| compound | space group | system | functional | remark | result | experiment |
|---|---|---|---|---|---|---|
| barium monoselenide | Fm3̄m | in the BaTe lattice | DFT-PBE | - | GH 13.42 GPa; Hill Young's modulus EH 30.86 GPa; elastic tensor component C11 28.37 GPa; elastic tensor component C12 7.86 GPa; elastic tensor component C44 16.06 GPa | - |
| TiNbN2 | P4/mmm | +3% shear strain between [110] and [001] | PET-MAD-S 1.6 (machine-learned potential) | - | strain energy per atom 2.118 meV atom⁻¹; shear stress τ 2.142 GPa | - |
| FePtNiGa | F4̄3m | - | DFT-PBE | - | formation enthalpy -0.27 eV atom⁻¹ | - |
| dialuminum tritelluride | P3̄m1 | uniaxial [112̄0] strain of +2.4% | r2SCAN+rVV10 | - | calculated E_gap 0.00 eV | unstrained Al2Te3 (phase not stated): band gap 2.5 eV |
| 33R-carborundum | - | - | DFT-PBE | doubtful: the k-points may have missed a band edge, or a crossing of bands | effective mass of electrons 0.50 m₀ | SiC (α, P63mc): electron mass 0.6 m_e (averaged effective mass) |
| MgSiN2 | R3m | -3% biaxial strain in the (0001) plane | DFT-PBE | - | volume 10.5 Å3/atom | - |
| hexagonal boron nitride | - | - | rVV10 | doubtful | lattice constant c 6.638 Å | a = 2.504, c = 6.666 Å (hexagonal (h-BN)) |
| Hf₂TiCN₂ | Pm | - | DFT-PBEsol | - | calculated E_gap 0.00 eV | - |
| BaSrNF | R3m | - | PBE+SOC | doubtful | effective mass of electrons 0.68 m₀ | - |
| wurtzite zinc monosulfide | P6₃mc | under biaxial strain of -1% in the (0001) plane | DFT-PBE | - | volume 19.9 Å3/atom | unstrained ZnS (P63mc): volume 19.81 Å³/atom (diffraction) |
| CoNi₃ | R3̄m | - | DFT-PBEsol | - | volume 10.4 Å3/atom | - |
| edgarbaileyite (Hg₆Si₂O₇) | - | uniaxial [100] strain of -1.6% | PBE+D3(BJ) | - | lattice parameter a 11.74 Å; unit cell dimension b 7.680 Å; lattice constant c 6.079 Å; calculated density 8.829 g cm⁻³; mean nearest-neighbour distance 1.851 Å; shortest center-to-vertex distance in the Si coordination polyhedron 1.623 Å | Hg6Si2O7 (C2/m): a = 11.725, b = 7.698, c = 5.967 Å (Guinier X-ray powder diffraction, on the paper's own axes); unstrained Hg6Si2O7 (edgarbaileyite, C2/m): density 9.13 g/cm³ (X-ray density) |
| Hf₃Co₂Si₃ | Cmcm | under biaxial strain of +2% in the (001) plane | PET-MAD-S 1.6 (machine-learned potential) | - | volume 15.4 Å3/atom | - |
| rock-salt lithium bromide | - | pressure: 0.5 GPa | DFT-r2SCAN | - | Tm 863.0 K | LiBr (Fm-3m) at ambient pressure: melting point 823 K |
| Ti₃Ta₂ | P3m1 | - | rSCAN | doubtful: it includes the strain energy of another functional's geometry | formation enthalpy 0.13 eV atom⁻¹ | - |
| InBNSb | P3m1 | - | DFT-r2SCAN | - | calculated density 6.237 g cm⁻³; mean nearest-neighbour distance 1.901 Å; lattice parameter a 3.621 Å; lattice constant c 6.130 Å; d_avg (B site to first-shell neighbours) 1.531 Å | - |